DFT results

| compound | symmetry | system | method | remark | result | expt. |
|---|---|---|---|---|---|---|
| SiGe | R-3m, No. 166 | ε<sub>biax</sub> = +0.5% in the (0001) plane | GFN1-xTB (tight binding) | - | E(ε) − E(0) 0.507 meV atom⁻¹; average in-plane stress (tensile positive) 0.734 GPa | - |
| TiMoAl6 | P4/mmm | +2% uniaxial strain along [001] | EAM (force field) | doubtful: it relaxed to a cell whose proportions differ from the given one's by over 8% | E(ε) − E(0) 0.711 meV atom⁻¹; applied uniaxial stress (σ > 0 for tension) 0.637 GPa | - |
| Nb<sub>2</sub>ZrCN<sub>2</sub> | I4/mmm, No. 139 | ε<sub>biax</sub> = +3% in the (110) plane | DFT (PBEsol) | - | calculated bandgap energy 0.00 eV | - |
| Sn<sub>3</sub>Ge<sub>3</sub>N<sub>8</sub> | P-6, No. 174 | - | PET-OMAD-S+D3(BJ) (machine-learned potential) | - | wavenumber of the lowest-lying optical phonon at the Brillouin zone centre (negative if imaginary) -132.3 cm^-1 | - |
| T1-phase NbNaO<sub>3</sub> | Cmcm, No. 63 | ε<sub>biax</sub> = -4.5% in the (001) plane | PBE+D2 | - | calculated lowest direct band-gap energy E<sub>dir</sub> 1.851 eV | unstrained NbNaO3 (Pbcm): smallest direct gap 4.45 eV (295 K, spectroscopic ellipsometry) |
| ZrSiO4 | Imm2 | - | DFT (PBE) | - | electron effective mass 0.68 m₀ | - |
| AlAg | R-3m, No. 166 | uniaxial [1-100] strain of -1% | EAM (force field) | - | E(ε) − E(0) 0.537 meV atom⁻¹; applied uniaxial stress (σ > 0 for tension) -1.055 GPa | - |
| VFe6Co5 | Cmmm | +6.75% shear strain between [100] and [010] | DFT (PBE) | doubtful | mean NN distance 2.420 angstrom; distance from cobalt to the closest atom in its first coordination shell 2.415 angstrom; maximum distance from Co to its first-shell neighbors 2.537 angstrom | - |
| CuAg<sub>3</sub>Cl<sub>4</sub> | R-3m, No. 166 | - | HSEsol | - | calculated bandgap energy 1.63 eV | - |
| orthorhombic perovskite ScLaO<sub>3</sub> | - | - | DFT (PBE) | - | electron effective mass 1.25 m₀ | - |
| WHfO<sub>5</sub> | Pmn2<sub>1</sub>, No. 31 | at 4 GPa | DFT (PBE) | doubtful | directionally averaged hole effective mass (harmonic mean) 1.587 m₀ | - |
| hexagonal GaP | - | - | DFT (PBE) | doubtful | low-frequency dielectric constant 12.5 | GaP (cubic, F-43m): static permittivity 11.1 |